Simulation summary

Formula	Symmetry	Case	Method	Remark	Result	experimental value
CaMg5Sc4	P4/mmm	neutral vacancy on the Sc sublattice (next to 8 Mg and 6 Sc), 40-atom host supercell	hybrid DFT (HSE06)	-	N(E) within ~0.4 eV of EF 0.761 states/eV per atom	-
CoFe	P-6m2	Mn-for-Fe substitution, 1-in-18 replacement	DFT-PBEsol	doubtful: it relaxed to a cell whose proportions differ from the given one's by over 8%	N(E) within ~0.4 eV of EF 1.491 states/eV per atom; spin polarisation in the vicinity of the Fermi level 14.02 %; total spin magnetic moment of the cell 16.44 Bohr magnetons; largest local magnetic moment (spin contribution) 1.864 Bohr magnetons	-
Al4CuRu	I4/mmm	neutral Al on the Ru site, 24-atom host supercell	DFT (r2SCAN)	-	N(E) within ~0.4 eV of EF 0.359 states/eV per atom	-
Cu3Ni	C2/m	-	optB88-vdW+U	-	N(E) within ~0.4 eV of EF 0.289 states/eV per atom	-
Pt4Se10Sn	P-3m1	S-for-Se substitution (site 5 of 5), x_S = 10%	rSCAN	-	N(E) within ~0.4 eV of EF 0.170 states/eV per atom	-
NbNi2Si2	I4/mmm	-	DFT-PBEsol	-	N(E) within ~0.4 eV of EF 0.580 states/eV per atom	-
Co5LaP3	Cmcm	As-for-P substitution (6-fold site), 1-in-12 replacement	r2SCAN+SOC	-	N(E) within ~0.4 eV of EF 0.664 states/eV per atom	-
CrRh8	I4/mmm	neutral vacancy on the Rh sublattice (next to 2 Cr and 10 Rh), 27-atom host supercell	DFT (r2SCAN)	-	N(E) within ~0.4 eV of EF 1.144 states/eV per atom	-
InNi2Y	P63/mmc	neutral Y on the In site, 32-atom host supercell	HISS	-	N(E) within ~0.4 eV of EF 0.476 states/eV per atom	-
GaTi5	P2/m	-	OFR2	-	N(E) within ~0.4 eV of EF 1.258 states/eV per atom	-
Ca2GeIr2Si	P4mm	neutral interstitial H, 24-atom host supercell	vdW-DF2	-	N(E) within ~0.4 eV of EF 0.441 states/eV per atom	-
full-Heusler Co2FeSi	-	-	WC	-	N(E) within ~0.4 eV of EF 1.114 states/eV per atom; spin polarisation in the vicinity of the Fermi level -67.50 %; largest local magnetic moment (spin contribution) 2.712 Bohr magnetons	ordered moment 2.6 μB (L2_1 full Heusler, for Fe, 300 K, XMCD at L2)
TaRh2Ga	P4/mmm	neutral Rh-on-Ta antisite, 32-atom cell	DFT (r2SCAN)	-	N(E) within ~0.4 eV of EF 0.463 states/eV per atom	-
V9W4	R-3m	-	HISS	-	N(E) within ~0.4 eV of EF 0.408 states/eV per atom	-
AuGe5Y8	I-4	neutral vacancy on the Y sublattice (next to 1 Au and 2 Ge), 28-atom host supercell	DFT (r2SCAN)	-	N(E) within ~0.4 eV of EF 0.459 states/eV per atom	-
N3Nb2Ta	Imm2	-	TM	-	N(E) within ~0.4 eV of EF 0.116 states/eV per atom	-
PbTe2	I4/mcm	P-for-Te substitution, 1-in-16 replacement	DFT-PBEsol	-	N(E) within ~0.4 eV of EF 0.242 states/eV per atom	-
Al11Ca8GaPt16Si4	Imm2	-	DFT-PBEsol	-	N(E) within ~0.4 eV of EF 0.462 states/eV per atom	-
L10 CoNi	-	-	PBEsol+SOC	-	N(E) within ~0.4 eV of EF 1.188 states/eV per atom; largest local magnetic moment (spin contribution) 1.639 Bohr magnetons; maximum magnitude of the site-projected orbital moment 0.082 Bohr magnetons	CoNi (alloy, Fm-3m): ordered moment 1.8 μB (for Co, neutron diffuse scattering)
CaCu2O3	Pmmn	-	DFT (LDA)	-	N(E) within ~0.4 eV of EF 0.281 states/eV per atom	-
La4Mg3Y	P4/mmm	Lu-for-Y substitution, 1-in-4 replacement	hybrid DFT (HSE06)	-	N(E) within ~0.4 eV of EF 0.968 states/eV per atom	-
BiPd5Se	P4/mmm	neutral vacancy on the Bi sublattice, 28-atom host supercell	DFT (r2SCAN)	doubtful: the average over energy may be far from the value at the Fermi level itself, and can even change the other way	N(E) within ~0.4 eV of EF 0.576 states/eV per atom	-
AgF12P2	-	two-dimensional (2D) nanosheet	MS-PBEl	doubtful: the average over energy may be far from the value at the Fermi level itself, and can even change the other way	N(E) within ~0.4 eV of EF 0.190 states/eV per atom	-
RhRu3Si4Y2	P-4m2	neutral Rh on the Ru site (site 3 of 3), 30-atom host supercell	r2SCAN+SOC	-	N(E) within ~0.4 eV of EF 0.405 states/eV per atom	-
Ag8Sc10SiSn	I4/mmm	-	r2SCAN+SOC	-	N(E) within ~0.4 eV of EF 0.879 states/eV per atom	-
CoSn2	I4/mcm	Sb substituting for Sn, 25% Sb	MS-B86bl	-	N(E) within ~0.4 eV of EF 0.544 states/eV per atom	-
CoIn4	R-3m	Cd-for-In substitution (12-fold site), 1-in-28 replacement	DFT (r2SCAN)	-	N(E) within ~0.4 eV of EF 0.424 states/eV per atom	-
Ba2Ga4SnZn3	P-4m2	neutral vacancy on the Ga sublattice (site 2 of 3), 30-atom host supercell	SOGGA	-	N(E) within ~0.4 eV of EF 0.368 states/eV per atom	-
AlC3Ti4	P63/mmc	Ni-for-Al substitution, x_Ni = 25%	DFT (r2SCAN)	-	N(E) within ~0.4 eV of EF 0.300 states/eV per atom	-
PdNi2InSb	P3m1	neutral In vacancy, 30-atom cell	AM05	-	N(E) within ~0.4 eV of EF 0.615 states/eV per atom	-
C2PbSi	Amm2	-	hybrid DFT (HSE06)	-	N(E) within ~0.4 eV of EF 0.183 states/eV per atom	-
CaRh2P2	I4/mmm	Au substituting for Rh, 1 in 10	DFT-PBEsol	-	N(E) within ~0.4 eV of EF 0.494 states/eV per atom	-